Calculated properties

Q: What does hybrid DFT (HSE06) give for Ti4Al2CO (space group P-3m1)?
A: The maximum on-site magnetic moment is 0.07 μ_B and the net magnetization is 0.03 T.

Task: estimate the r²SCAN, from the optical spectrum result for La4CO3 (space group Cmmm).
Answer: free-carrier plasma frequency ωp 4.70 eV

Q: What does DFT (r2SCAN) give for half-Heusler MgPtSb (space group F-43m)?
A: The root-mean-square Fermi speed ⟨v_F²⟩^(1/2) is 8.94 10⁵ m/s, the ħω_p,a is 6.35 eV, the ωp (E ∥ b) is 6.35 eV and the c-axis plasma frequency is 6.35 eV.

Task: estimate the HSE06 with independent particles result for MgZn2Se3 (space group Cc).
Answer: ε∞ (HSE06-IPA) 5.21 and α_HSE06(248 nm) 44.20 per μm

Task: estimate the DFT (r2SCAN) result for Ag2HgSnTeS3 (space group P1).
Answer: bulk modulus 48 GPa

Task: estimate the r²SCAN+rVV10 result for Cu2ZnIn2S5 (space group Cm).
Answer: E_form -0.69 eV/atom

Q: What does DFT (r2SCAN) give for aragonite CaCO3?
A: The average volume per atom is 11.2 Å3/atom.
Experiment gives CaCO3 (Pnma) a volume of 11.35 Å³/atom (diffraction).

Task: estimate the AMSET without the carriers' screening of phonons (r²SCAN's bands fitted to HSE06's, with spin-orbit coupling) result for Mg2ZnSeS2 (space group Cmc21).
Answer: polar optical phonon (POP) fraction of intrinsic hole scattering at 900 K 93 %, p-type power factor anisotropy at 900 K (AMSET, best-axis peak over worst-axis value at the same doping) 3.1, maximum p-type power factor along the best axis at 900 K from AMSET 8.4 μW/(cm K²), hole conductivity σp from AMSET (10¹⁹ holes/cm³, 900 K) 2 S/cm and μp from AMSET at 900 K and 10¹⁹ holes/cm³ 1 cm² V⁻¹ s⁻¹

Task: estimate the r²SCAN+rVV10 result for a CsPbPS4(100) slab (space group Pnma).
Answer: ionization potential (IP) 4.10 eV

Task: estimate the DFT (r2SCAN) result for Hf2CoIn (space group C2/m).
Answer: D_calc 11.44 g/cm3, formation energy with respect to competing phases 52 meV atom⁻¹, energy of cohesion 5.25 eV/atom and N(EF) 0.76 per eV per atom

Q: What does Boltzmann equation in r²SCAN+rVV10 give for CsLuCdTe3 (space group Cmcm)?
A: The off-diagonal share of the phonon thermal conductivity at room temperature (r2SCAN including dispersion interactions) is 6.37 %, the max-to-min anisotropy ratio of the phonon thermal conductivity at room temperature from r²SCAN BTE calculations is 3.53, the smallest principal value of the lattice thermal conductivity tensor at room temperature from the Boltzmann transport equation with r²SCAN is 0.47 W/mK, the mean phonon Γ/ω (r2SCAN+vdW, 300 K) is 2.0 % and the average lattice thermal conductivity at room temperature from the Boltzmann transport equation with r2SCAN is 1.11 W/mK.

Task: estimate the hybrid DFT (HSE06) result for α-Na2MoO4 (remark: with a line 94% as strong at 938 cm⁻¹).
Answer: frequency of the highest-intensity Raman-active mode at the HSE06 level 312 1/cm

Task: estimate the r²SCAN+rVV10 result for an In2GeS(112) slab (space group P-4m2).
Answer: surface energy per unit area 0.58 J/m^2

Task: estimate the DFT (r2SCAN) result for rock-salt GaN (space group Fm-3m).
Answer: D_calc 7.42 g/cm3, formation energy with respect to competing phases 475 meV atom⁻¹ and energy of cohesion 3.99 eV/atom
Experiment gives GaN (wurtzite, P63mc) a cohesive energy of 4.53 eV per atom. Experiment gives GaN (zincblende, wurtzite) a density of 6.1 g/cm³ (300 K).

Task: estimate the DFT (r2SCAN) result for Pb2In3Cl7 (space group Cmc21).
Answer: net magnetic moment μ 0.00 Bohr magnetons per atom

Q: What does DFT (r2SCAN) give for YPtSb (space group F-43m)?
A: The r2SCAN electron-phonon coupling constant λ at a doping of 0.1 holes per atom is 0.20, the logarithmic average phonon frequency ω_log at 0.1 holes per atom in r2SCAN is 14.1 meV, the superconducting Tc from an anisotropic r2SCAN calculation at a hole concentration of 0.1 per atom is 0.0 K and the superconducting Tc at 0.1 holes/atom (r2SCAN) is 0.0 K.

Task: estimate the DFT (r2SCAN) result for a HfCoGe(201) slab (space group Pnma).
Answer: work function Φ 4.04 eV

Task: estimate the the Wannier-Mott model (on r²SCAN's masses and permittivity) result for chalcopyrite CuBSe2.
Answer: excitonic binding energy EB from the Mott–Wannier model 0.036 eV and Wannier-Mott exciton radius 22.9 Å

Task: estimate the strained cells' levels (r²SCAN, without spin-orbit coupling) result for BiSb3Te6 (space group R3m).
Answer: hole deformation potential Ξh 5.1 eV

Task: estimate the DFT (r2SCAN) result for NpPd8 (space group I4/mmm).
Answer: D_calc 12.52 g/cm3, formation energy with respect to competing phases -24 meV atom⁻¹, energy of cohesion 4.51 eV/atom and N(EF) 0.62 per eV per atom

Task: estimate the DFT (r2SCAN) result for YPt2 (space group Fd-3m).
Answer: E_form -1.17 eV/atom

Q: What does DFT (r2SCAN) give for Cu2BeSnTe4 (space group I-4)?
A: The optical permittivity ε_opt is 13.18.

Task: estimate the G₀W₀@PBEsol result for Ba2Ni3N2 (space group Aea2) (start: PBEsol).
Answer: electron lifetime at 2 eV (G0W0 on PBEsol) 3.25 fs, electron inelastic mean free path at 2 eV (G0W0 on top of PBEsol) 0.9 nm, G0W0/PBEsol hot-hole lifetime at 2 eV 2.0 fs, hole λ_inel (2 eV, G₀W₀ on PBEsol) 0.1 nm and electron inelastic mean free path at 5 eV (G0W0 on top of PBEsol) 0.4 nm

Task: estimate the r²SCAN, from the Fermi surface result for Y4MgCu (space group F-43m).
Answer: average plasma frequency 1.13 eV

Task: estimate the r²SCAN+rVV10 result for Ga2Te5 (space group C2/m).
Answer: D_calc 5.76 g/cm3, formation energy with respect to competing phases 7 meV atom⁻¹ and energy of cohesion 2.94 eV/atom
In the lab, Ga2Te5 (tetragonal, I4/m) shows a density of 5.85 g/cm³.

Q: What does DFT (PBEsol) give for Sc3Fe2Si3 (space group Cmcm)?
A: The shear modulus is 86 GPa and the elastic modulus is 213 GPa.

Q: What does r²SCAN0 give for Hf2TiO6 (space group P21/c)?
A: The theoretical band gap is 5.78 eV.

Q: What does strained cells' levels (r²SCAN, without spin-orbit coupling) give for LiNbO3-type ZnSnO3 (space group R3c) (temperature: 300, bands: hse06, carriers: electrons, doping: 19)?
A: The deformation potential constant E1 for electrons is 7.9 eV.

Task: estimate the Boltzmann equation in r²SCAN result for CaMg2P2 (space group P-3m1).
Answer: proportion of κL due to wave-like phonon tunnelling at room temperature (Boltzmann equation, r2SCAN) 1.34 %, max-to-min anisotropy ratio of the phonon thermal conductivity at room temperature from r²SCAN BTE calculations 1.13, smallest principal value of the lattice thermal conductivity tensor at room temperature from the Boltzmann transport equation with r²SCAN 7.63 W/mK, mean phonon Γ/ω at room temperature (r2SCAN BTE) 1.10 %, average lattice thermal conductivity at room temperature from the Boltzmann transport equation with r2SCAN 8.30 W/mK and mean phonon thermal conductivity κph at room temperature and 20 nm grain size calculated with the r2SCAN functional 3.54 W/mK

Q: What does r²SCAN+U give for KVO2(SO4) (space group P21/c)?
A: The D_calc is 2.52 g/cm3 and the formation energy with respect to competing phases is 56 meV atom⁻¹.

Q: What does DFT (r2SCAN) give for Cu2HgGeTe2S2 (space group C2)?
A: The average volume per atom is 24.0 Å3/atom.

Q: What does hybrid DFT (HSE06) give for CdGaSbTe (space group R3m)?
A: The theoretical direct gap Eg^dir is 0.60 eV.